Calculations on Ba2BiTaO6 [C2/m] with HSE yield a calculated band gap of 3.53 eV. Experiment gives Ba2BiTaO6 (R-3) a band gap of 3.2 eV (film, 40 nm, optical absorption).

With r²SCAN, we obtain for SrBiO2Cl [Cmcm] (remark: without LO-TO splitting) a highest zone-center phonon of 574 cm-1.

Calculations on PdAu2 [I4/mmm] with r²SCAN yield a formation energy of -0.08 eV/atom.

Calculations on monoclinic MoO2 with r²SCAN yield a width of the hyperbolic range of photon energy of 0.00 eV, a chroma C* of 26, a lightness L* of 56, a redness a* of 23, a yellowness b* of 12 and a least plasma energy over polarisations of 1.79 eV.

With r²SCAN, we obtain for CsScO2 [R-3m] a volume of 16.1 Å³/atom.

Calculations on MgAl2Si2 [P-3m1] with PBEsol with the coupling to phonons yield a Sommerfeld coefficient γ of 3.21 mJ/(mol K²).

With r2SCAN, averaged at 300 K, we obtain for CaMn5As4 [C2/m] a mean hole mass of 0.39 mₑ.

Calculations on Pd2Cu3Zn4In [Cmmm] with r²SCAN yield a volume of 13.9 Å³/atom.

With HSE06, on the structure from r2SCAN, of the electrons alone, at long wavelengths, we obtain for BeSe [P6_3/mmc] a birefringence in HSE06 of 0.122 and a refractive index in HSE06 of 3.173.

With r2SCAN+U, we obtain for Sm2CoAlO6 [P2_1/c] a lattice thermal conductivity in its best direction at 300 K by the Boltzmann equation in r2SCAN+U of 8.29 W/(m K), a free path beyond which half of the heat is carried at 300 K by the Boltzmann equation in r2SCAN+U of 92.4 nm and a mean lattice thermal conductivity with one isotope of each element at 300 K by the Boltzmann equation in r2SCAN+U of 7.68 W/(m K).

With r²SCAN, we obtain for CdAs2O6 [P-31m] a formation energy of -1.41 eV/atom.

With r2SCAN+D4, we obtain for Hg3Ta2Se4 [R-3m] a magnetic moment of 0.00 μB/atom.